{"compound": "Ag₂SiF₆ (silver fluosilicate)", "space_group": "Fm3̄m", "method": "PBEsol+D3", "remark": "without LO-TO splitting", "highest-frequency Γ mode without LO–TO splitting [cm⁻¹]": 716}
{"compound": "CsTlCl₃ (cesium thallium trichloride)", "space_group": "Fm3̄m", "method": "r²SCAN", "mh* (harmonic average over directions) [m0]": 0.614}
{"compound": "ZnAuAlO₄", "space_group": "R3m", "system": "at 4 GPa", "method": "LDA", "computed band gap Eg [eV]": 0.0}
{"compound": "BiSbO₄ (bismuth antimonate)", "space_group": "Cmmm", "method": "r2SCAN+rVV10", "remark": "doubtful: it includes the strain energy of another functional's geometry", "formation energy [eV/atom]": -1.5}
{"compound": "Na₂HfMoO₆", "space_group": "R3", "system": "+1.5% uniaxial strain along [1-100], other dimensions held", "method": "PBEsol", "remark": "doubtful", "electron effective mass m* [m0]": 0.58}
{"compound": "BiSbSeTe₂", "space_group": "R3m", "method": "PBE+D3(BJ)", "unit-cell edge length a [angstrom]": 4.243, "lattice parameter c [angstrom]": 29.51, "calculated density [g cm⁻³]": 7.197, "average nearest-neighbor distance ⟨dNN⟩ [angstrom]": 3.018, "minimum distance from Bi to its nearest neighbors [angstrom]": 3.045, "largest Bi–ligand distance in the first coordination shell [angstrom]": 3.070}
{"compound": "MnFeCoPd", "space_group": "Amm2", "system": "+3% biaxial strain in the (001) plane", "method": "PBEsol", "near-Fermi-level density of states (DOS, window half-width ≈ 0.2 eV) [states/eV per atom]": 0.848, "spin polarisation near the Fermi level [%]": -60.66, "maximum local spin moment [Bohr magnetons]": 3.718}
{"compound": "Au₂AgSn₂", "space_group": "P3m1", "method": "RPBE", "formation energy [eV/atom]": -0.1}
{"compound": "Sc₂PBr", "space_group": "P4/mmm", "method": "PBEsol", "formation energy [eV/atom]": -1.0}
{"compound": "Ni₂TlS₂", "space_group": "I4/mmm", "method": "LDA", "near-Fermi-level density of states (DOS, window half-width ≈ 0.2 eV) [states/eV per atom]": 0.853}
{"compound": "BaPbSn₂S₆", "space_group": "P4/mmm", "method": "PBEsol", "calculated density [g cm⁻³]": 5.207, "average nearest-neighbor distance ⟨dNN⟩ [angstrom]": 2.683, "unit-cell edge length a [angstrom]": 4.972, "lattice parameter c [angstrom]": 9.989, "average distance from the S site to its 2 nearest neighbors [angstrom]": 2.503}
{"compound": "A15 triniobium aluminide", "space_group": "Pm3̄n", "system": "-3% biaxial strain in the (001) plane", "method": "PBEsol", "calculated density [g cm⁻³]": 7.735, "average nearest-neighbor distance ⟨dNN⟩ [angstrom]": 2.566, "minimum distance from Nb to its nearest neighbors [angstrom]": 2.409, "largest Nb–ligand distance in the first coordination shell [angstrom]": 3.208, "strain component in the direction normal to (001) [%]": 2.826, "measured": "unstrained Nb3Al (Pm-3n): density = 7.2 g/cm³"}
{"compound": "V₅Ge₃", "space_group": "I4/mcm", "system": "on the lattice of Mo5Ge3", "method": "PW91", "near-Fermi-level density of states (DOS, window half-width ≈ 0.4 eV) [states/eV per atom]": 0.920}
{"compound": "D022 niobium trialuminide", "space_group": "I4/mmm", "system": "+2.25% shear strain between [110] and [001]", "method": "PET-OMat-S (machine-learned potential)", "remark": "without LO-TO splitting", "highest-frequency Γ mode without LO–TO splitting [cm⁻¹]": 351}
{"compound": "HfZr₂WC₄", "space_group": "Cm", "method": "PET-OMAD-S (machine-learned potential)", "bulk modulus K [GPa]": 251}
{"compound": "TiMoSSe3", "space_group": "P3m1", "method": "PBE+D3(BJ)", "formation energy [eV/atom]": -0.9}
{"compound": "Zn3Sb2", "space_group": "Pn-3m", "method": "PBE+D3", "remark": "doubtful", "near-Fermi-level density of states (DOS, window half-width ≈ 0.2 eV) [states/eV per atom]": 0.260}
{"compound": "Y₂Mn₂Se₇", "space_group": "Fd3̄m", "method": "PBEsol", "remark": "not the ground state", "magnetization M [Bohr magnetons per atom]": 0.6}
{"compound": "ordered Mg₀.₅Cd₀.₅I₂", "system": "two-dimensional (2D) nanosheet", "method": "r²SCAN", "ionization potential [eV]": 6.7}
{"compound": "ordered Ta₁.₆Nb₀.₄B", "space_group": "C2/m", "method": "r2SCAN+rVV10", "average volume per atom [Å^3/atom]": 14}
{"compound": "TaAs (tantalum monoarsenide)", "space_group": "I4₁md", "method": "PBE", "unit-cell edge length a [angstrom]": 3.465, "lattice parameter c [angstrom]": 11.75, "calculated density [g cm⁻³]": 12.05, "average nearest-neighbor distance ⟨dNN⟩ [angstrom]": 2.624, "measured": "a = 3.437, c = 11.656 Å (body-centred tetragonal, earlier structural studies)"}
{"compound": "Ga5PAs4", "space_group": "R3m", "system": "+1% biaxial strain in the (0001) plane", "method": "SevenNet-l3i5 (machine-learned potential)", "total energy per atom referenced to zero strain [meV per atom]": 1.852, "direction-averaged in-plane stress σip (positive for tension) [GPa]": 1.271}
{"compound": "tetragonal bismuth(III) oxychloride", "system": "at 6 GPa", "method": "HSE06@PBE", "computed Eg (direct) [eV]": 4.107, "measured": "BiOCl (P4/nmm) at ambient pressure: smallest direct gap = 3.5 eV (298 K, optical absorption)"}
{"compound": "Al₇As₃Sb₄", "space_group": "Cm", "method": "r²SCAN", "mh* (harmonic average over directions) [m0]": 0.326}
{"compound": "Ge₂HfTiO₆", "space_group": "I4mm", "method": "RPBE", "electron effective mass m* [m0]": 0.44}
{"compound": "LaPrCl₆", "space_group": "P6̄", "method": "PBEsol", "magnetization M [Bohr magnetons per atom]": 0.2}
{"compound": "Ni3Fe", "space_group": "R-3m", "system": "+1% biaxial strain in the (11-20) plane", "method": "PET-OMat-S (machine-learned potential)", "total energy per atom referenced to zero strain [meV per atom]": 2.399, "direction-averaged in-plane stress σip (positive for tension) [GPa]": 3.435}
{"compound": "cubic BaTiO3", "space_group": "Pm-3m", "system": "-0.5% uniaxial strain along [110]", "method": "GLLB-SC", "electron effective mass m* [m0]": 0.77, "measured": "unstrained BaTiO3 (phase not stated): electron mass = 10 m_e (smallest effective mass, slightly oxygen-deficient)"}
{"compound": "AgNiAsBr", "space_group": "R3m", "method": "PET-OMat-S (machine-learned potential)", "remark": "without LO-TO splitting", "highest-frequency Γ mode without LO–TO splitting [cm⁻¹]": 218}
{"compound": "In4Al2PSb5", "space_group": "P3m1", "method": "SevenNet-0 (machine-learned potential)", "average volume per atom [Å^3/atom]": 32}
{"compound": "SnZnS₂", "space_group": "P4/mmm", "method": "LDA", "formation energy [eV/atom]": -0.5}
{"compound": "Pt2BeSi", "space_group": "Fm-3m", "system": "on the lattice of Pt2BeGa", "method": "PBEsol", "lowest Γ-point phonon frequency excluding acoustic modes (imaginary reported as negative) [cm⁻¹]": 78.59}